First-principles data

Crystal & Space group & System & observed & Method & Remark & Result \\
\hline
rhombohedral Sc$_4$AgGa$_2$In & R-3m & - & - & PET-OMat-S (machine-learned potential) & - & shear modulus (Hill average) 28.42 GPa; Young's modulus (Hill average) 75.56 GPa; elastic constant C11 136.6 GPa; elastic constant C12 52.24 GPa; elastic constant C13 34.63 GPa; elastic constant C33 148.7 GPa \\
monoclinic Ti$_2$ZrMoTe$_8$ & P2/m & - & - & r2SCAN+rVV10 & doubtful & shear modulus (Hill average) 19.98 GPa; Young's modulus (Hill average) 49.29 GPa; Poisson's ratio (Hill average) 0.234 \\
orthorhombic Cs$_2$MgPb & Cmcm & - & - & SOGGA & - & shear modulus (Hill average) 5.07 GPa; Young's modulus (Hill average) 13.17 GPa; Poisson's ratio (Hill average) 0.298; longitudinal speed of sound in a polycrystal 1.983 km/s; transverse speed of sound in a polycrystal 1.063 km/s; elastic Debye temperature 98.65 K \\
tetragonal HfTiNi$_2$Cu$_2$In$_2$ & I-4 & - & - & MACE-MPA-0 (machine-learned potential) & - & shear modulus (Hill average) 30.56 GPa; Young's modulus (Hill average) 82.55 GPa; highest zone-centre vibration of the computed cell 228.2 cm⁻¹; energy relative to the P-4m2 order with 100% unlike pairs 110.7 meV/atom; Poisson's ratio (Hill average) 0.351; longitudinal speed of sound in a polycrystal 3.836 km/s \\
hexagonal chromium dinitride & P6$_3$/mmc & - & - & PBEsol & - & shear modulus (Hill average) 253.2 GPa; Young's modulus (Hill average) 612.8 GPa; elastic constant C11 555.2 GPa; elastic constant C12 174.4 GPa; elastic constant C13 168.3 GPa \\
Zr4SnS10 & C2/m & - & - & PET-OMAD-S+D3(BJ) (machine-learned potential) & - & shear modulus (Hill average) 29.85 GPa; Young's modulus (Hill average) 73.90 GPa; Poisson's ratio (Hill average) 0.238 \\
hcp Co & P63/mmc & - & shear modulus = 78.5 GPa (298 K), Young's modulus = 210 GPa (α (hcp)), C11 = 307.1 GPa (single crystal, 300 K), C12 = 165 GPa (hcp), C13 = 103 GPa (single crystal, 298 K), C33 = 358.1 GPa (hcp, single crystal, 298 K, adiabatic) & SevenNet-0 (machine-learned potential) & - & shear modulus (Hill average) 65.33 GPa; Young's modulus (Hill average) 152.8 GPa; elastic constant C11 162.0 GPa; elastic constant C12 62.40 GPa; elastic constant C13 8.82 GPa; elastic constant C33 209.1 GPa \\
Ta2Zr2S6TeSe & Cm & - & - & PET-OMAD-S (machine-learned potential) & - & shear modulus (Hill average) 21.94 GPa; Young's modulus (Hill average) 52.24 GPa; Poisson's ratio (Hill average) 0.191; longitudinal speed of sound in a polycrystal 3.101 km/s; transverse speed of sound in a polycrystal 1.917 km/s; elastic Debye temperature 225.1 K \\
rhombohedral MgSn$_3$C$_4$N$_8$ & R-3m & - & - & PET-MAD-S 1.6 (machine-learned potential) & - & shear modulus (Hill average) 23.25 GPa; Young's modulus (Hill average) 62.30 GPa; elastic constant C11 85.64 GPa; elastic constant C12 33.21 GPa; elastic constant C13 55.25 GPa; elastic constant C33 175.9 GPa \\
Nb3Si5C8 & P3m1 & - & - & PET-OMAD-S (machine-learned potential) & - & shear modulus (Hill average) 69.00 GPa; Young's modulus (Hill average) 185.4 GPa; elastic constant C11 345.0 GPa; elastic constant C12 102.3 GPa; elastic constant C13 125.2 GPa; elastic constant C33 389.5 GPa \\
TaV2CrN4 & R3m & - & - & PET-OMat-S (machine-learned potential) & - & shear modulus (Hill average) 110.4 GPa; Young's modulus (Hill average) 290.1 GPa; elastic constant C11 406.7 GPa; elastic constant C12 208.1 GPa; elastic constant C13 192.9 GPa; elastic constant C33 349.2 GPa \\
orthorhombic Sc$_5$Bi$_4$S & Immm & - & - & PET-MAD-S 1.6 (machine-learned potential) & - & shear modulus (Hill average) 39.22 GPa; Young's modulus (Hill average) 97.33 GPa; Poisson's ratio (Hill average) 0.241; longitudinal speed of sound in a polycrystal 4.002 km/s; transverse speed of sound in a polycrystal 2.338 km/s; elastic Debye temperature 263.0 K \\
KGa6 & Pm-3m & - & - & N12 & - & shear modulus (Hill average) 9.40 GPa; Young's modulus (Hill average) 25.66 GPa; elastic constant C11 78.81 GPa; elastic constant C12 8.17 GPa; elastic constant C44 2.12 GPa; Poisson's ratio (Hill average) 0.365 \\
tetragonal ordered Mg$_{0.4}$Cd$_{0.6}$Se & I-4m2 & - & - & PBEsol & - & shear modulus (Hill average) 15.13 GPa; Young's modulus (Hill average) 41.23 GPa; elastic constant C11 75.80 GPa; elastic constant C12 31.36 GPa; elastic constant C13 43.99 GPa \\
rhombohedral LuBiO$_2$ & R-3m & - & - & SevenNet-l3i5 (machine-learned potential) & - & shear modulus (Hill average) 34.03 GPa; Young's modulus (Hill average) 92.21 GPa; elastic constant C11 178.3 GPa; elastic constant C12 77.76 GPa; elastic constant C13 46.42 GPa; elastic constant C33 259.7 GPa \\
monoclinic TlAuCdS$_2$ & P2/c & fixed TlAgCdS$_2$ cell & - & PET-MAD-S 1.6 (machine-learned potential) & - & shear modulus (Hill average) 6.42 GPa; Young's modulus (Hill average) 17.54 GPa; Poisson's ratio (Hill average) 0.366; longitudinal speed of sound in a polycrystal 2.038 km/s; transverse speed of sound in a polycrystal 0.937 km/s; elastic Debye temperature 105.8 K \\
Ta2NbIr3Ga3 & Ama2 & - & - & PET-OMat-S (machine-learned potential) & - & shear modulus (Hill average) 89.70 GPa; Young's modulus (Hill average) 234.7 GPa; highest zone-centre vibration of the computed cell 231.8 cm⁻¹; energy relative to the Amm2 order with 0% unlike pairs 0.465 meV/atom; Poisson's ratio (Hill average) 0.308; longitudinal speed of sound in a polycrystal 4.724 km/s \\
tetragonal ZrCoGe$_2$ & P4/nmm & - & - & MACE-MPA-0 (machine-learned potential) & - & shear modulus (Hill average) 78.17 GPa; Young's modulus (Hill average) 195.8 GPa; elastic constant C11 219.6 GPa; elastic constant C12 86.62 GPa; elastic constant C13 100.6 GPa; elastic constant C33 176.1 GPa \\
monoclinic C$_{14}$H$_8$Te$_2$ & P2$_1$/c & - & - & rVV10 & - & shear modulus (Hill average) 4.70 GPa; Young's modulus (Hill average) 12.32 GPa; Poisson's ratio (Hill average) 0.311 \\
trigonal Cu$_2$VAlO$_4$ & P-3m1 & - & - & CHGNet 0.3.0 (machine-learned potential) & - & shear modulus (Hill average) 33.90 GPa; Young's modulus (Hill average) 93.94 GPa; elastic constant C11 164.9 GPa; elastic constant C12 89.57 GPa; elastic constant C13 102.9 GPa; elastic constant C33 409.0 GPa \\
orthorhombic Co$_7$LiCu$_4$ & Pmm2 & - & - & SevenNet-0 (machine-learned potential) & - & shear modulus (Hill average) 48.67 GPa; Young's modulus (Hill average) 131.1 GPa; Poisson's ratio (Hill average) 0.346; longitudinal speed of sound in a polycrystal 4.994 km/s; transverse speed of sound in a polycrystal 2.421 km/s; elastic Debye temperature 361.8 K \\
Ga2SbP & Pmc21 & on the lattice of Ga2AsP & - & GAM & - & shear modulus (Hill average) 41.03 GPa; Young's modulus (Hill average) 107.3 GPa; Poisson's ratio (Hill average) 0.307; longitudinal speed of sound in a polycrystal 5.255 km/s; transverse speed of sound in a polycrystal 2.773 km/s \\
ZrSc2Pt3Hg3 & Amm2 & - & - & PET-OMAD-S (machine-learned potential) & - & shear modulus (Hill average) 33.88 GPa; Young's modulus (Hill average) 93.30 GPa; Poisson's ratio (Hill average) 0.377; longitudinal speed of sound in a polycrystal 3.560 km/s; transverse speed of sound in a polycrystal 1.581 km/s; elastic Debye temperature 200.4 K \\
MgHg2Zn3S6 & Cm & - & - & PET-OMAD-S (machine-learned potential) & - & shear modulus (Hill average) 21.53 GPa; Young's modulus (Hill average) 58.15 GPa; Poisson's ratio (Hill average) 0.351; longitudinal speed of sound in a polycrystal 4.240 km/s; transverse speed of sound in a polycrystal 2.033 km/s; elastic Debye temperature 244.3 K \\